First-principles data

In the lab, GaP (F-43m) shows a = 5.451 Å (powder X-ray diffraction) and a density of 4130 kg/m³ (cubic -43m). DFT-PBE predicts that zinc-blende GaP [F-43m, #216] has a lattice parameter a of 5.504 Å, a ρ of 4.012 g/cm³, a nearest-neighbor distance averaged over all atoms of 2.383 Å and an average nearest-neighbor distance around Ga (CN = 4) of 2.383 Å.
rev-vdW-DF2 predicts that a nanosheet of MgSiS3 has a lattice parameter a of 3.445 Å, a nearest-neighbor distance averaged over all atoms of 2.376 Å and a height difference Δz between the highest and lowest atoms of 6.032 Å.
PBE+D3(BJ) gives a sheet of GeScSbSe4 (two layers, parallel, Se over Sc) a lattice parameter a of 3.868 Å, a nearest-neighbor distance averaged over all atoms of 2.673 Å, a height difference Δz between the highest and lowest atoms of 22.71 Å and a vertical separation of the two layer centers of 12.82 Å.
PBE+D3(BJ) predicts that a sheet of Sb2SSeTe (two layers, parallel, Te over Se) has a lattice parameter a of 4.045 Å, a nearest-neighbor distance averaged over all atoms of 2.856 Å, a height difference Δz between the highest and lowest atoms of 16.39 Å and a vertical separation of the two layer centers of 9.526 Å.
PBE+D3(BJ) predicts that a sheet of ZrSeTe (two layers, parallel, Te over a hollow) has a lattice parameter a of 3.749 Å, a nearest-neighbor distance averaged over all atoms of 2.761 Å, a height difference Δz between the highest and lowest atoms of 10.13 Å and a vertical separation of the two layer centers of 6.582 Å.
PBE+D3(BJ) predicts that a nanosheet of MoS2 (180°-twisted bilayer, S-on-S stacking) has a lattice parameter a of 3.150 Å, a nearest-neighbor distance averaged over all atoms of 2.401 Å, a height difference Δz between the highest and lowest atoms of 9.767 Å and a vertical separation of the two layer centers of 6.630 Å.
PBE+D3(BJ) gives a nanosheet of TaS2 (180°-twisted bilayer, S-on-S stacking) a lattice parameter a of 3.307 Å, a nearest-neighbor distance averaged over all atoms of 2.470 Å, a height difference Δz between the highest and lowest atoms of 9.627 Å and a vertical separation of the two layer centers of 6.484 Å.
DFT (r2SCAN) predicts that TiVO4 [Pnc2] has a lattice parameter a of 4.846 Å, a cell length b of 4.502 Å, a c lattice constant of 5.479 Å, a ρ of 4.524 g/cm³, a nearest-neighbor distance averaged over all atoms of 1.875 Å and an average nearest-neighbor distance around Ti (CN = 6) of 1.971 Å.
As measured, Zr (P63/mmc) has a = 3.23 Å (hexagonal) and a density of 6490 kg/m³ (343 K). DFT-PBEsol gives hexagonal close-packed Zr a lattice parameter a of 3.179 Å, a c lattice constant of 5.112 Å, a ρ of 6.770 g/cm³, a nearest-neighbor distance averaged over all atoms of 3.147 Å and an average nearest-neighbor distance around Zr (CN = 12) of 3.163 Å.
In the lab, HfN (Fm-3m) shows a = 4.518 Å (fcc) and a density of 13840 kg/m³. DFT-PBE predicts that rock-salt HfN [Fm-3m] has a lattice parameter a of 4.534 Å, a ρ of 13.71 g/cm³, a nearest-neighbor distance averaged over all atoms of 2.267 Å and an average nearest-neighbor distance around Hf (CN = 6) of 2.267 Å.
DFT-PBEsol gives hexagonal ordered Mg0.5Zn0.5O [P-6m2, #187] a lattice parameter a of 3.475 Å, a c lattice constant of 4.281 Å, a ρ of 4.513 g/cm³, a nearest-neighbor distance averaged over all atoms of 2.006 Å and an average nearest-neighbor distance around Zn (CN = 5) of 2.060 Å.
PBE+D3(BJ) predicts that a nanosheet of TiSSe has a lattice parameter a of 3.428 Å, a nearest-neighbor distance averaged over all atoms of 2.456 Å and a height difference Δz between the highest and lowest atoms of 2.994 Å.
PBE+D3(BJ) predicts that a nanosheet of HfTe2 (bilayer, 180° twist, Te on top of Hf) has a lattice parameter a of 3.888 Å, a nearest-neighbor distance averaged over all atoms of 2.875 Å, a height difference Δz between the highest and lowest atoms of 10.36 Å and a vertical separation of the two layer centers of 6.758 Å.
r2SCAN+D3(BJ) predicts that a sheet of Ti2Te2P (two layers, turned 180°, Te over P) has a lattice parameter a of 3.621 Å, a nearest-neighbor distance averaged over all atoms of 2.592 Å, a height difference Δz between the highest and lowest atoms of 15.95 Å and a vertical separation of the two layer centers of 9.665 Å.
PBE+D3(BJ) gives a nanosheet of Bi2S3 (untwisted bilayer, S over a subsurface S site of the other layer) a lattice parameter a of 4.001 Å, a nearest-neighbor distance averaged over all atoms of 2.776 Å, a height difference Δz between the highest and lowest atoms of 15.81 Å and a vertical separation of the two layer centers of 9.180 Å.
DFT (LDA) predicts that hexagonal AuPt [P-6m2, #187] has a lattice parameter a of 2.765 Å, a c lattice constant of 4.760 Å, a ρ of 20.66 g/cm³, a nearest-neighbor distance averaged over all atoms of 2.765 Å and an average nearest-neighbor distance around Pt (CN = 12) of 2.815 Å.
PBE+D3(BJ) gives monoclinic PdPtTe2Se2 [Pm, #6] a lattice parameter a of 4.873 Å, a cell length b of 3.912 Å, a c lattice constant of 6.779 Å, a ρ of 9.183 g/cm³, a nearest-neighbor distance averaged over all atoms of 2.600 Å and a conventional unit cell angle β of 90.12 degrees.
In experiments on PdGe (Pnma), a = 5.8, b = 3.5 Å (powder, X-ray diffraction, on the paper's own axes). DFT (r2SCAN) gives MnP-type PdGe a lattice parameter a of 5.798 Å, a cell length b of 3.546 Å, a c lattice constant of 6.283 Å, a ρ of 9.206 g/cm³, a nearest-neighbor distance averaged over all atoms of 2.496 Å and an average nearest-neighbor distance around Ge (CN = 8) of 2.673 Å.
PBE+D3(BJ) predicts that a nanosheet of NbNBr (two monolayers in the same orientation, bromine above niobium) has a lattice parameter a of 3.298 Å, a nearest-neighbor distance averaged over all atoms of 2.280 Å, a height difference Δz between the highest and lowest atoms of 8.384 Å and a vertical separation of the two layer centers of 5.649 Å.
DFT-PBEsol gives PbHfO3 [P4mm] a lattice parameter a of 4.097 Å, a c lattice constant of 4.172 Å, a ρ of 10.28 g/cm³, a nearest-neighbor distance averaged over all atoms of 2.134 Å and an average nearest-neighbor distance around Hf (CN = 6) of 2.071 Å.
In the lab, Ni (Fm-3m) shows a = 3.52 Å (fcc, 298 K) and a density of 8.9 g/cm³ (fibre). DFT-PBEsol predicts that cubic Ni [Fm-3m, #225] has a lattice parameter a of 3.462 Å, a ρ of 9.396 g/cm³, a nearest-neighbor distance averaged over all atoms of 2.448 Å and an average nearest-neighbor distance around Ni (CN = 12) of 2.448 Å.
PBE+D3(BJ) gives a nanosheet of ordered In0.5Ga0.5S (2L, parallel orientation, S eclipsing S) a lattice parameter a of 3.722 Å, a nearest-neighbor distance averaged over all atoms of 2.446 Å, a height difference Δz between the highest and lowest atoms of 13.54 Å and a vertical separation of the two layer centers of 8.593 Å.
PBE+D3(BJ) predicts that a sheet of Al2SeS has a lattice parameter a of 3.640 Å, a nearest-neighbor distance averaged over all atoms of 2.386 Å and a height difference Δz between the highest and lowest atoms of 4.826 Å.
r2SCAN+D3(BJ) gives a sheet of SnSTe (two layers, turned 180°, Te over S) a lattice parameter a of 3.868 Å, a nearest-neighbor distance averaged over all atoms of 2.726 Å, a height difference Δz between the highest and lowest atoms of 10.36 Å and a vertical separation of the two layer centers of 7.113 Å.